First-principles data

Calculations on grattarolaite (Fe₃PO₇) [R3m, #160] with PET-OMat-S (machine-learned potential) (remark: not the ground state; without LO-TO splitting) yield a top zone-centre optical mode of 1028 cm^-1.
Calculations on the Rh-Pt compound RhPt [R3̄m, #166] (applied [11̄00]–[112̄0] shear of +1.2%) with PBEsol (remark: without LO-TO splitting) yield a top zone-centre optical mode of 232 cm^-1.
Calculations on B2 TiRu ([110] axis strained uniaxially by -1.2%) with r2SCAN (remark: without LO-TO splitting) yield a top zone-centre optical mode of 238 cm^-1.
With LDA, we obtain for ordered K₀.₅Na₀.₅H [P4/mmm, #123] (applied [110]–[001] shear of +3%) (remark: without LO-TO splitting) a top zone-centre optical mode of 856 cm^-1.
When BaZrO3 (Pm-3m) is measured, the highest zone-centre phonon is 516 cm⁻¹ (cubic perovskite, single crystal, infrared reflectivity with Kramers-Kronig analysis). With PBE, we obtain for cubic BZO [Pm3̄m, #221] (remark: without LO-TO splitting) a top zone-centre optical mode of 470 cm^-1.
Calculations on vanadium tungsten nitride (VWN₂) [Pmm2, #25] with PBEsol (remark: without LO-TO splitting) yield a top zone-centre optical mode of 650 cm^-1.
With PET-OMat-S+D3(BJ) (machine-learned potential), we obtain for scandium indium gallium nitride (Sc₂In₂GaN₅) [R3m, #160] (remark: without LO-TO splitting) a top zone-centre optical mode of 631 cm^-1.
Calculations on ZrTiCo2Sb2 [P-4m2] with PET-OMat-S+D3(BJ) (machine-learned potential) (remark: without LO-TO splitting) yield a top zone-centre optical mode of 273 cm^-1.
With CHGNet 0.3.0 (machine-learned potential), we obtain for ruthenium vanadium oxide (Ru₃VO₆) [R3, #146] (remark: without LO-TO splitting) a top zone-centre optical mode of 630 cm^-1.
With PET-OMat-S (machine-learned potential), we obtain for NbOTe [Pmn2₁, #31] (remark: without LO-TO splitting) a top zone-centre optical mode of 458 cm^-1.
With PET-OMat-S (machine-learned potential), we obtain for the Fe-Co-Pd compound FeCo₂Pd [Pmmm, #47] (remark: without LO-TO splitting) a top zone-centre optical mode of 232 cm^-1.
As measured, unstrained CdTe (F-43m) has a highest zone-centre phonon of 141 cm⁻¹ (Raman scattering). With PBEsol, we obtain for wurtzite CdTe [P63mc] (+0.5% biaxial strain in the (0001) plane) (remark: without LO-TO splitting) a top zone-centre optical mode of 144 cm^-1.
With PBEsol, we obtain for CaH2 [Fm-3m] (at 4.5 GPa) (remark: without LO-TO splitting) a top zone-centre optical mode of 1013 cm^-1.
With PBE, we obtain for indium gallium phosphide (InGa₂P₃) [P3m1, #156] ((112̄0)-plane biaxial strain: -1.2%) (remark: without LO-TO splitting) a top zone-centre optical mode of 366 cm^-1.
Calculations on In₄GaB₃N₈ [P3m1, #156] with PET-OMAD-S (machine-learned potential) (remark: without LO-TO splitting) yield a top zone-centre optical mode of 1210 cm^-1.
With PET-OMat-S (machine-learned potential), we obtain for GaAlNP [P3m1, #156] (remark: without LO-TO splitting) a top zone-centre optical mode of 521 cm^-1.
With SevenNet-l3i5+D3(BJ) (machine-learned potential), we obtain for Li₂SbOF₅ [P3₁, #144] (remark: without LO-TO splitting) a top zone-centre optical mode of 844 cm^-1.
When unstrained GaN (P63mc) is measured, the highest zone-centre phonon is 692 cm⁻¹ (300 K, inelastic x-ray scattering). Calculations on wurtzite gallium(III) nitride [P6₃mc, #186] (under uniaxial strain of +2% in the [11̄00] direction, other dimensions fixed) with GFN1-xTB (tight binding) (remark: without LO-TO splitting) yield a top zone-centre optical mode of 453 cm^-1.
Calculations on CeOS [F4̄3m, #216] with MACE-MPA-0 (machine-learned potential) (remark: without LO-TO splitting) yield a top zone-centre optical mode of 288 cm^-1.
With PBE+D3(BJ), we obtain for hafnium tin sulfide (HfSnS₄) [P3̄m1, #164] ((0001)-plane biaxial strain: +1.6%) (remark: without LO-TO splitting) a top zone-centre optical mode of 345 cm^-1.
Calculations on Pb2Ir2O5 [P4/mmm] with MACE-MPA-0 (machine-learned potential) (remark: without LO-TO splitting) yield a top zone-centre optical mode of 688 cm^-1.
When BaTiO3 (R3m) is measured, the highest zone-centre phonon is 522 cm⁻¹ (single crystal, Raman scattering). With PBEsol, we obtain for rhombohedral barium titanium oxide (remark: without LO-TO splitting) a top zone-centre optical mode of 518 cm^-1.
With PW91, we obtain for rock-salt yttrium monoarsenide (remark: without LO-TO splitting) a top zone-centre optical mode of 178 cm^-1.
Calculations on HfZrS₂Se₂ [C2, #5] with PBEsol (remark: without LO-TO splitting) yield a top zone-centre optical mode of 376 cm^-1.
Calculations on ordered Ga₀.₇₅Al₀.₂₅N [Amm2, #38] with PBEsol (remark: without LO-TO splitting) yield a top zone-centre optical mode of 696 cm^-1.
Calculations on LiCaSb [P4/nmm] with PBEsol (remark: without LO-TO splitting) yield a top zone-centre optical mode of 378 cm^-1.
Experimentally, CrSi2 (P6422) has a highest zone-centre phonon of 456 cm⁻¹ (single crystal, 295 K, circularly polarised Raman). Calculations on chromium disilicide (CrSi₂) [Fm3̄m, #225] with PBEsol (remark: without LO-TO splitting) yield a top zone-centre optical mode of 326 cm^-1.
Calculations on corderoite (Hg₃S₂Cl₂) [I2₁3, #199] (under 1 GPa pressure) with PET-OMAD-S (machine-learned potential) (remark: without LO-TO splitting) yield a top zone-centre optical mode of 319 cm^-1.
Calculations on hafnium zirconium titanium nitride (HfZrTiN₃) [P3m1, #156] with PET-MAD-S 1.6 (machine-learned potential) (remark: without LO-TO splitting) yield a top zone-centre optical mode of 537 cm^-1.
With PET-OMAD-S (machine-learned potential), we obtain for indium gallium aluminum sulfide (In₂GaAlS₆) [P6̄m2, #187] (under 4 GPa pressure) (remark: without LO-TO splitting) a top zone-centre optical mode of 477 cm^-1.
With MACE-MPA-0 (machine-learned potential), we obtain for omeiite (OsAs₂) ((010)-plane biaxial strain: +0.5%) (remark: without LO-TO splitting) a top zone-centre optical mode of 294 cm^-1.
Calculations on Ba4Se3O [Pm-3m] with PBE (remark: without LO-TO splitting) yield a top zone-centre optical mode of 135 cm^-1.